Computed values

compound  symmetry  case  functional  remark  result  expt.
Mg$_{4}$TaO$_{5}$  I4/m, no. 87  -  PET-OMat-S (machine-learned potential)  -  minimum optical phonon frequency ω$_{min}$ at the Γ point (imaginary modes negative) 117.7 1/cm  -
GeGaAsSe  P3m1, no. 156  cell parameters taken from GeGaAsS  r2SCAN+D3(BJ)  -  mean distance to the closest neighbouring atom 2.417 Å; mean distance d$_{avg}$ of the 3 nearest atoms from the Se site 2.430 Å  -
Ag$_{2}$TeI$_{6}$  R$\bar{3}$, no. 148  -  HSE06+D3  -  minimum optical phonon frequency ω$_{min}$ at the Γ point (imaginary modes negative) 12.30 1/cm  -
ordered Cd$_{0.4}$Hg$_{0.4}$Zn$_{0.2}$Se  R3m, no. 160  +2.4% biaxial strain in (10$\bar{1}$0), no Poisson relaxation  PET-OMat-S (machine-learned potential)  -  ΔE vs. the undeformed cell 10.18 meV atom⁻¹; mean in-plane stress (negative in compression) 2.216 GPa  -
ZrGeO$_{4}$ (zirconium germanate)  I4$_{1}$/amd, no. 141  -0.5% equibiaxial strain in (001)  DFT (PBEsol)  -  minimum optical phonon frequency ω$_{min}$ at the Γ point (imaginary modes negative) 90.82 1/cm; direction-averaged lattice contribution to the thermal conductivity at 300 K 13.35 W/m-K; lattice thermal conductivity perpendicular to the c axis at 300 K 12.61 W/m-K; κ$_{L}$ along the c axis at 300 K 14.81 W/m-K; isotropic average of the lattice thermal conductivity tensor at 300 K in the absence of isotopic disorder 13.54 W/m-K  -
Li$_{2}$TeI$_{6}$  R$\bar{3}$, no. 148  -  r2SCAN+D3(BJ)  -  E$_{f}$ -0.96 eV per atom  -
ordered Mg$_{0.5}$Cd$_{0.5}$SiP$_{2}$  I$\bar{4}$, no. 82  +2.4% biaxial strain in (001), no Poisson relaxation  DFT-LDA  -  ΔE vs. the undeformed cell 13.24 meV atom⁻¹; mean in-plane stress (negative in compression) 4.053 GPa  -
BeMgSn$_{2}$Sb$_{4}$  I$\bar{4}$2m, no. 121  -  DFT (r2SCAN)  -  minimum optical phonon frequency ω$_{min}$ at the Γ point (imaginary modes negative) 54.65 1/cm  -
In2Al4Se3S3  Cm  -  r2SCAN+D3(BJ)  -  crystal density 3.691 g/cm3; mean distance to the closest neighbouring atom 2.398 Å; unit-cell edge length a 17.18 Å; cell parameter along the b axis 3.706 Å; c-axis lattice parameter 9.783 Å; β angle of the conventional unit cell 104.3 deg  -
LiRuF$_{6}$  R$\bar{3}$, no. 148  -  hybrid DFT (HSE06)  -  maximum atom-resolved spin moment 1.891 μ_B  -
τ-MnAl  P4/mmm  -2.4% biaxial strain in the (110) plane  DFT (r2SCAN)  -  mean atomic volume 13.1 Å3/atom  -
LuMo$_{5}$  P4/mmm, no. 123  uniaxial strain ε = -0.5% along [100]  DFT (PBEsol)  without LO-TO splitting  ω$_{max}$(Γ) 263 1/cm  -
AuSn  P$\bar{6}$m2, no. 187  -  PET-OMat-S (machine-learned potential)  -  mean atomic volume 25.0 Å3/atom  AuSn (P63/mmc): volume 22.35 Å³/atom (diffraction)
CaWO$_{4}$ (calcium tungstate)  P2/c, no. 13  +1.6% biaxial strain in (100), no Poisson relaxation  DFT (PBEsol)  -  ΔE vs. the undeformed cell 4.442 meV atom⁻¹; mean in-plane stress (negative in compression) 3.391 GPa  -
WAs$_{2}$ (tungsten diarsenide)  C2/m, no. 12  -1.2% equibiaxial strain in (010)  DFT (PBEsol)  -  mean atomic volume 16.4 Å3/atom  -
KRbAg2O4  Amm2  at 10 GPa  AM05  -  calculated E$_{gap}$ 0.49 eV  -